* Mg1 Pb4 S2 Se4 Sn1 in P2/m: GLLB-SC electron effective mass 0.22 mₑ
* Ag6 Mg1 Zn1 in P4/mmm, neutral Ag vacancy defect (next to 8 Ag and 4 Zn), 32 atoms per supercell: PBEsol D(E) averaged from about 0.4 eV below to about 0.4 eV above EF 0.292 states/eV per atom
* InGaP2 in P3m1, Si substituting for In (site 1 of 2), 1 in 8: PBEsol lattice constant a 7.988 Å, c lattice constant 6.459 Å, mean dopant–neighbour distance over the 4 closest atoms 2.305 Å, change in cell volume per atom -1.712 %
* C2 Si1 Sn1 in P-4m2: PBEsol V/N 13.1 Å³ per atom
* S8 Sn1 Ti2 Zr1 in Pm, 2D form, 1 layer thick: LDA CBM depth below vacuum 6.00 eV
* Al8 Cu1 Pt1 W2 in P4/mmm, neutral W vacancy defect (next to 8 Al and 2 Pt), 24 atoms per supercell: PW91 D(E) averaged from about 0.4 eV below to about 0.4 eV above EF 0.357 states/eV per atom
* LiNiOS in P3m1, (11-20) surface, 7.5 Å film: PBE WF 3.49 eV
* Li2 Mn1 N2 in P-3m1, O substituting for N, 1 of 18 replaced: PBEsol lattice constant a 2.981 Å, c lattice constant 5.322 Å, mean dopant–neighbour distance over the 6 closest atoms 2.002 Å, change in cell volume per atom -0.294 %
* C1 N2 Ta3 in R32: LDA E_f -1.36 eV/atom
* Pd1 Pt1 Si2 in Pmc21, (010)-oriented surface, 12.0 Å thick film: SevenNet-0 (machine-learned potential) surface energy per unit area 1.27 J/m2
* Au1 Ga1 in Pnma, (001)-oriented surface, 9.7 Å thick film: PBE+D4 WF 4.26 eV
* sperrylite (PtAs2), Ir substituting for Pt, 1 of 8 replaced: PBE (remark: doubtful) substitutional energy 0.27 eV
* cuprite-type Ag2O: LAK computed widest band gap in the vicinity of the Fermi level 0.417 eV, computed energy of the lowest unoccupied state relative to the highest occupied state 0.417 eV [observed: band gap 1.2 eV]
* Mo1 W1 in Cmme, (110)-oriented surface, 9.0 Å thick film: PBEsol computed band gap 0.00 eV
* Mo3 W1 in R-3m, (0001)-oriented surface, 5.4 Å thick film: PBE computed band gap 0.00 eV
* Al1 N2 Y1 in P3m1: PBEsol computed minimum direct energy gap 2.545 eV
* Mo4 S1 Se7 in Cm: PBEsol hole effective mass (harmonic mean over directions) 0.898 mₑ
* Al2 Hg1 Te4 in C2: PBEsol lattice constant a 8.664 Å, b 11.78 Å, c lattice constant 6.129 Å, density ρ 5.740 g cm⁻³, mean nearest-neighbor separation 2.661 Å, average distance from Al to its 4 nearest neighbors 2.637 Å [observed: Al2 Hg1 Te4 (defect chalcopyrite, I-4): density 5.81 g/cm³ (structure assignment marked uncertain)]
* hexagonal close-packed Rh, (11-20)-oriented surface, 8.2 Å thick film: PBE surface energy per unit area 2.35 J/m2
* O1 Zn1, (10-10)-oriented surface, 8.5 Å thick film: PET-MAD-S 1.6 (machine-learned potential) surface energy per unit area 1.09 J/m2
* MoNbS4 in P-6m2, neutral S vacancy (next to 3 Nb), 24-atom cell, from the pure elements: LDA (remark: doubtful: it includes the strain energy of another functional's geometry) E_f 2.70 eV
* Cl3 Cs1 Ni1 in P63/mmc: PBE+U largest on-site spin moment 1.743 μB [observed: ordered moment 0.9 μB (for Ni, neutron diffraction)]
* Mg2 N6 Si3 Zn1 in Cm, (010)-oriented surface, 4.6 Å thick film: HSE06@PBE computed minimum direct energy gap 2.429 eV
* tungstenite (WS2) in P63/mmc, 2D form, 1 layer thick: r2SCAN hole effective mass (harmonic mean over directions) 0.411 mₑ